Computed values

We ran DFT-PBEsol on LiCu3 (Pm-3m) and found that its mean atomic volume is 11.4 Å³ per atom.

We ran DFT-r2SCAN on AuPt4Ru (Amm2) and found that its mean atomic volume is 15.4 Å³ per atom.

We ran DFT-PBEsol on MoVHf8 (P2/m) (SL with (m, n) = (1, 1)) and found that its mean atomic volume is 20.0 Å³ per atom.

When AlSn2Ni2 (P-3m1) is calculated with HSE12s, the mean atomic volume is 16.3 Å³ per atom.

When Ti (titanium) (P6/mmm) is calculated with EAM (force field), the mean atomic volume is 18.1 Å³ per atom. Measurements on Ti (P63/mmc) find a volume of 17.64 Å³/atom (diffraction).

When TaZrInGa (P4mm) is calculated with DFT-r2SCAN, the mean atomic volume is 19.0 Å³ per atom.

When t-zirconium dioxide is calculated with DFT-r2SCAN, the mean atomic volume is 11.3 Å³ per atom. Measurements on it find a volume of 11.13 Å³/atom (diffraction).

When InCuPd3 (C2/c) is calculated with DFT-r2SCAN, the mean atomic volume is 15.2 Å³ per atom.

We ran PET-OMAD-S (machine-learned potential) on Ga2PAs (Cm) and found that its mean atomic volume is 21.4 Å³ per atom.

When Al3Rh2Mo (P4/mmm) is calculated with DFT-r2SCAN, the mean atomic volume is 13.8 Å³ per atom.

We ran DFT-PBEsol on Ca4SrBaSeTe5 (C2/m) (SL with (m, n) = (2, 2)) and found that its mean atomic volume is 32.7 Å³ per atom.

When In2Au4BiSb (Amm2) (1 + 1 superlattice) is calculated with DFT-PBEsol, the mean atomic volume is 21.8 Å³ per atom.